Simulation summary

Ca3AlGa2Si2TaO14 (C2) / SevenNet-0 (machine-learned potential) / ΔHf: -2.82 eV/atom
MgSO4 (Pmn21) / r2SCAN (remark: without LO-TO splitting) / highest-frequency Γ mode without LO–TO splitting: 1235 1/cm; vs expt.: MgSO4 (Pnma): highest zone-centre phonon = 1256 cm⁻¹ (powder, Raman spectroscopy)
AlGa2Mn3 (Cmmm), +3% shear strain between [010] and [001] / PBEsol / calculated E_gap: 0.00 eV
Na2GeN2 (I4/mmm), +0.75% biaxial strain in the (100) plane / HSEsol / volume: 16.2 Å³ per atom
ZnCo4Cr3 (R-3m) / BEEF-vdW / density of electronic states g(E) within roughly 0.2 eV on either side of the Fermi level: 0.909 states/eV per atom / spin polarisation in the vicinity of the Fermi level: 92.70 % / largest single-site spin moment (m_max): 1.418 μB
CdZnSn (P63mc) / AM05 / density of electronic states g(E) within roughly 0.2 eV on either side of the Fermi level: 0.376 states/eV per atom
Ti4N5 (I4/m) / r2SCAN / ΔHf: -1.73 eV/atom
La3MnSb (P4mm) / optB88-vdW / minimum optical phonon frequency ω_min at the Γ point (imaginary modes negative): -94.94 1/cm
TiRuAs (P-62m) / LDA (remark: doubtful: it includes the strain energy of another functional's geometry) / ΔHf: -0.72 eV/atom
Li3LaAs2 (P-3m1) / r2SCAN / calculated E_gap: 0.81 eV
AgBa2P (R-3m) / PBEsol (remark: doubtful) / εs: 18.3
BaHfAs2O8 (C2/m) / r2SCAN+D3(BJ)-ATM (remark: doubtful) / effective mass of electrons: 0.50 m_e